Formula; Space group; Case; Functional; Result; experiment
AgH₄SbO₄; No. 10; -; HSE06@PBE; theoretical bandgap energy 1.98 eV; -
Al₁₂Sb₃PAs₈; No. 8; +1.5% biaxial strain in the (001) plane, other dimensions held; DFT (PBE); theoretical minimum vertical band gap 1.180 eV; -
GaAlTeO₆; No. 113; -; DFT (PBE); theoretical bandgap energy 1.29 eV; -
wurtzite CdSe; No. 186; +1% uniaxial strain along [0001]; PBEsol+D3(BJ); "E(ε) − E(0) 0.482 meV atom⁻¹; uniaxial stress σ (positive in tension) 0.564 GPa"; -
Hf₂NSe; No. 25; -; MS2; volume 15.4 A^3/atom; -
Ni₃Cu₃Sb₂; No. 25; -; PET-OMat-S (machine-learned potential); volume 13.7 A^3/atom; -
AgAl; No. 59; -1.2% biaxial strain in the (010) plane; DFT (PBE); "Fermi-level density of states 0.236 states/eV per atom; direction-averaged in-plane stress σip (positive for tension) -1.580 GPa"; -
alpha-quartz SiO₂; No. 152; -; BKS (force field); "elastic stiffness c44 50.01 GPa; Poisson's ratio (Voigt–Reuss–Hill average) 0.120; polycrystalline longitudinal sound velocity 6.053 km/s; vt (polycrystal) 3.979 km/s; Debye temperature (elastic) 555.8 K"; C44 = 57.8 GPa (α (trigonal), single crystal, 298 K), Poisson's ratio = 0.077 (quartz, single crystal, isotropic average), longitudinal speed of sound = 5.8 km/s (quartz), transverse speed of sound = 4.09 km/s (295 K, Voigt-Reuss-Hill average of measured elastic constants), Debye temperature = 602 K (hexagonal, from elastic constants, from elastic data)